DFT results

| formula | space group | system | theory | remark | result | experimental value |
|---|---|---|---|---|---|---|
| InGaSSe | P3m1, trigonal | +4.5% biaxial strain in the (0001) plane | HSE06@PBE | doubtful: a single step from semilocal orbitals may not be sound here | theoretical direct gap E<sub>g</sub>,dir 0.330 eV | - |
| aluminum thiophosphate (AlPS<sub>4</sub>) | - | freestanding sheet | HSE06 | - | theoretical energy band gap 3.23 eV | - |
| Mg<sub>2</sub>GeHfO<sub>6</sub> | Cc, monoclinic | - | MS2 | doubtful | hole conductivity effective mass (directional harmonic mean) 6.410 m_0 | - |
| alpha-Ti | P63/mmc | - | PBEsol | - | volume per atom 16.6 Å3/atom | volume = 17.66 Å³/atom (diffraction) |
| In<sub>2</sub>NP | P3m1, trigonal | - | PET-OMAD-S (machine-learned potential) | - | volume per atom 20.2 Å3/atom | - |
| Re3Mn3Sn2 | Pm | - | LDA | - | d<sub>avg</sub> (Re site to first-shell neighbours) 2.769 Å | - |
| SnGeSe<sub>4</sub> | I-4, tetragonal | +0.75% biaxial strain in the (001) plane | PBE | - | lattice parameter along the a axis 6.237 Å; c-axis length 9.949 Å; density 4.352 g/cm^3; mean nearest-neighbor separation 2.427 Å; min. Sn–1NN distance 2.588 Å; longest Sn bond length in the first coordination shell 2.588 Å | - |
| Ge3SSeTe | Imm2 | - | revPBE | doubtful: the gap is so narrow that the bands may be inverted | hole conductivity effective mass (directional harmonic mean) 0.132 m_0 | - |
| orthorhombic tridymite (silica) | C222<sub>1</sub>, orthorhombic | +2% biaxial strain in the (001) plane, other dimensions held | non-SCC DFTB (tight binding) | - | E(ε) − E(0) 2.666 meV/atom; average in-plane stress (tensile positive) 1.551 GPa | - |
| YMnCo | Imma | -1% biaxial strain in the (001) plane | PBEsol | - | longest Co bond length in the first coordination shell 2.956 Å; out-of-plane strain ε<sub>⊥</sub> for the (001) orientation 1.150 % | - |
| Ba<sub>3</sub>Zr<sub>2</sub>S<sub>4</sub>Te<sub>3</sub> | I4mm, tetragonal | - | PET-OMAD-S (machine-learned potential) | - | volume per atom 30.8 Å3/atom | - |
| TiReSe4 | P-6m2 | - | PBE+D3(BJ) | - | formation energy per atom -0.57 eV atom⁻¹ | - |
| TaNbO<sub>4</sub> | Cmmm, orthorhombic | - | PET-OMat-S (machine-learned potential) | - | volume per atom 12.2 Å3/atom | - |
| CaZnO2 | P-4m2 | +0.75% biaxial strain in the (001) plane | rigid-ion Morse (force field) | doubtful: it relaxed to a cell whose proportions differ from the given one's by over 8%; without LO-TO splitting | maximum zone-center phonon frequency (no LO-TO splitting) 583 cm-1 | - |
| Ta<sub>2</sub>WC<sub>3</sub> | C2/m, monoclinic | at 5 GPa | PBEsol | - | density of states within about 0.4 eV of the Fermi energy 0.355 states/eV per atom | - |
| titanium dioxide(B) | C2/m, monoclinic | +1.5% uniaxial strain along [010] | PBEsol | - | lattice parameter along the a axis 12.10 Å; cell length b 3.790 Å; c-axis length 6.513 Å; density 3.710 g/cm^3; mean nearest-neighbor separation 1.859 Å; min. Ti–1NN distance 1.769 Å | TiO2 (C2/m): a = 12.197, b = 3.754, c = 6.535 Å (on the paper's own axes); unstrained TiO2 (TiO2(B), monoclinic, C2/m): density = 3.73 g/cm³ |
| Ag3Cu9Sn4 | Pm | +3% uniaxial strain along [001] | PBE | - | longitudinal stress in uniaxial tension (+) or compression (−) 1.764 GPa | - |
| cubic double perovskite Sr2MnMoO6 | Fm-3m | - | r2SCAN | - | net magnetic moment μ 0.40 Bohr magnetons per atom | - |
| NbAlC<sub>2</sub> | P3m1, trigonal | - | PBE | - | density of states within about 0.2 eV of the Fermi energy 0.158 states/eV per atom; average Fermi velocity 4.152 10⁵ m/s; Drude ħω_p (ab-plane component) 2.359 eV; ħω_p,c 2.190 eV; directionally averaged resistivity–mean free path product 39.86 10⁻¹⁶ Ω m²; ρ<sub>0λ</sub> within the basal plane 36.34 10⁻¹⁶ Ω m² | - |
| AlBNSb | P3m1 | at 5 GPa | PBE | - | lattice parameter along the a axis 3.387 Å; c-axis length 5.716 Å; density 5.074 g/cm^3; mean nearest-neighbor separation 1.844 Å; mean distance between the antimony site and the 3 closest atoms 2.214 Å | - |
| AuZr<sub>2</sub> | I4/mmm, tetragonal | on the lattice of CuZr2 | PBEsol | doubtful | density of states within about 0.2 eV of the Fermi energy 0.500 states/eV per atom | - |
| niobium disulfide (NbS<sub>2</sub>) | - | freestanding sheet, on the lattice of VS2 | LDA | - | vacuum work function 6.17 eV | - |
| rock-salt silver fluoride | Fm-3m, cubic | - | MS2 | - | volume per atom 14.8 Å3/atom | volume = 14.89 Å³/atom (diffraction) |
| Ce3ZrO8 | P4/mmm | - | PBE+U | - | C<sub>33</sub> 380.1 GPa; C<sub>44</sub> 43.11 GPa; polycrystalline Poisson's ratio ν (Hill average) 0.331; v<sub>L</sub> (polycrystal) 6.591 km/s; shear sound speed (polycrystalline) 3.311 km/s; Debye temperature derived from elastic moduli 468.2 K | - |